Calculated properties

crystal & space group & case & method & remark & result & measured \\
\hline
Cd$_{3}$Ba$_{4}$Li$_{2}$P$_{6}$ & Cmcm, #63 & - & r²SCAN+rVV10 & - & ΔH$_{f}$ -0.98 eV atom⁻¹ & - \\
Cu$_{5}$Ca & P6/mmm, #191 & - & r2SCAN meta-GGA & - & highest zone-centre vibrational wavenumber excluding the longitudinal-optical (LO) shift 262 cm^-1; lowest optical phonon frequency 102 cm^-1; frequency ω for in-phase motion of calcium and its periodic copies 166 cm^-1 & - \\
HfCuKS$_{3}$ & Cmcm, #63 & - & r²SCAN, of the electrons alone & - & optical index n 2.556 & - \\
beta-SnF2 & P212121 & - & an independent-particle absorption spectrum (r²SCAN+rVV10, shifted to HSE06's gap) & by direct transitions alone, 0.64 eV above the indirect gap & photon energy at which the absorption coefficient reaches 1 μm⁻¹ 4.87 eV & - \\
TlSeH & I4/m, #87 & - & r2SCAN meta-GGA & - & volume per atom 23.3 Å3/atom & - \\
Be$_{2}$CuBS$_{4}$ & Pc, #7 & - & HSE06 hybrid DFT & - & computed minimum direct energy gap 3.63 eV; density ρ 3.20 g/cm^3; energy relative to competing phases 26 meV/atom & - \\
Hg$_{3}$IrTm$_{4}$ & P4/mmm, #123 & element: Ir & PBEsol, harmonic & - & minimum PBEsol ω$_{opt}$ at Γ (< 0 if imaginary) 17 cm^-1; highest Γ-point phonon frequency without LO-TO splitting (PBEsol) 134 cm^-1; minimum phonon wavenumber over wave vectors that double the unit cell (DFT-PBEsol, negative when imaginary) 20 cm^-1; most negative phonon frequency (PBEsol, 0 if no imaginary modes) 0 cm^-1; ω$_{max}$ (PBEsol phonons) 141 cm^-1; PBEsol mean phonon frequency ⟨ω⟩ 76 cm^-1 & - \\
hexagonal KBa4Mg2Al3Bi & P-6m2 & - & r2SCAN meta-GGA & - & density ρ 3.95 g/cm^3; cohesive energy 2.66 eV atom⁻¹; N(E$_{F}$) 0.262 per eV per atom & - \\
Na$_{2}$KPO$_{4}$ & Pmn2$_{1}$, #31 & - & HSE06 hybrid DFT & - & computed minimum direct energy gap 6.16 eV & - \\
VCuK$_{2}$O$_{5}$ & P2$_{1}$/m, #11 & - & r²SCAN+rVV10 & - & volume per atom 16.4 Å3/atom & - \\
Cr$_{2}$SeS$_{2}$ & C2/c, #15 & - & r2SCAN meta-GGA & - & ΔH$_{f}$ -0.96 eV atom⁻¹ & - \\
ThTe$_{2}$ & Fm$\bar{3}$m, #225 & - & HSE06 hybrid DFT & - & computed minimum direct energy gap 1.23 eV; density ρ 7.63 g/cm^3; energy relative to competing phases 66 meV/atom & - \\
alpha-GaLiO$_{2}$ & R$\bar{3}$m, #166 & - & the Bethe-Salpeter equation (on r²SCAN's bands, from G0W0's gap) & - & computed first bright exciton energy (based on the G0W0 gap) 6.73 eV & - \\
tetragonal CdAg$_{2}$I$_{4}$ & I$\bar{4}$2m, #121 & - & r²SCAN+rVV10 & - & ΔH$_{f}$ -0.44 eV atom⁻¹ & - \\
TiHfK$_{4}$O$_{6}$ & Cm, #8 & - & r2SCAN meta-GGA & - & net magnetization 0.00 Bohr magnetons per atom & - \\
GaPBr4Cl4 & P-4m2 & - & r²SCAN+rVV10 & - & volume per atom 29.1 Å3/atom & - \\
CoCu$_{5}$Li$_{6}$O$_{12}$ & C2/m, #12 & - & r2SCAN meta-GGA & - & volume per atom 9.3 Å3/atom & - \\
MnCr$_{2}$B$_{12}$ & Pnnm, #58 & - & r2SCAN meta-GGA & - & ΔH$_{f}$ -0.26 eV atom⁻¹ & - \\
SnCl2F2 & P2/c & - & rev-vdW-DF2 & - & density ρ 3.32 g/cm^3; energy relative to competing phases 19 meV/atom & - \\
Pt$_{4}$CaBaLi$_{4}$ & P4/mmm, #123 & - & r2SCAN meta-GGA & - & net magnetization 0.00 Bohr magnetons per atom & - \\
SnI$_{2}$Cl$_{6}$ & Cm, #8 & - & rev-vdW-DF2 & - & density ρ 2.97 g/cm^3; energy relative to competing phases 44 meV/atom & - \\
VNaO$_{3}$ & R$\bar{3}$, #148 & - & r²SCAN, of the electrons alone, at long wavelengths & - & optical index n 2.101; birefringence 0.584 & VNaO3 (β, metamunirite, Pnma): refractive index = 1.78 (at 589 nm, least principal value) \\
Li$_{2}$S & Fm$\bar{3}$m, #225 & - & DFT-LDA & - & computed minimum direct energy gap 4.41 eV & - \\
NbTa$_{2}$ZrB$_{4}$ & Pmm2, #25 & - & linear response in PBEsol & - & electron-phonon coupling constant λ 0.23 & - \\
AlGaLi & Cmcm, #63 & - & DFT (PBE) & - & net magnetization 0.00 Bohr magnetons per atom & - \\
Fe$_{8}$N & I4/mmm, #139 & - & r²SCAN, from the Fermi surface & - & ⟨ħω_p⟩ 2.89 eV & - \\
CdLaCsTe$_{3}$ & Cmcm, #63 & - & r²SCAN+rVV10 & - & volume per atom 39.3 Å3/atom & volume = 39.28 Å³/atom (293 K, diffraction) \\
TlAl2AsSe6 & P1 & - & r²SCAN+rVV10 & - & lowest optical phonon frequency 24 cm^-1; highest phonon frequency at Γ with the non-analytical term correction 411 cm^-1; frequency ω for in-phase motion of thallium and its periodic copies 31 cm^-1 & - \\
Ni$_{9}$Zn$_{3}$Na$_{4}$O$_{16}$ & P2/m, #10 & - & r2SCAN meta-GGA & the magnetic order is undecided & maximum on-site magnetic moment 1.60 μ_B; magnetic polarization J 0.23 T; magnitude of the spin polarisation of the Fermi-level density of states 100 %; energy of the lowest non-ferromagnetic order relative to the ferromagnetic state -69 meV per magnetic atom & - \\
Sn$_{3}$GeTeS$_{3}$ & Pmn2$_{1}$, #31 & - & r2SCAN meta-GGA & - & ΔH$_{f}$ -0.36 eV atom⁻¹ & - \\
NbOF$_{3}$ & Fmmm, #69 & - & r²SCAN+rVV10 & - & ΔH$_{f}$ -3.25 eV atom⁻¹ & - \\
Ba$_{2}$BrF$_{2}$ & P4/nmm, #129 & - & optB86b-vdW & - & ΔH$_{f}$ -3.13 eV atom⁻¹ & - \\